K2Cu2TiS4 (P42/mcm): theory against experiment

Band gap
- experiment: 2.04 eV (optical absorption)
- calculated, hybrid DFT (HSE06): 2.62 eV
- calculated, DFT (PBE): 1.65 eV
- calculated, HSEsol: 2.54 eV
- calculated, TASK: 2.19 eV
- calculated, r²SCAN+rVV10: 1.79 eV
- calculated, DFT (r2SCAN): 1.83 eV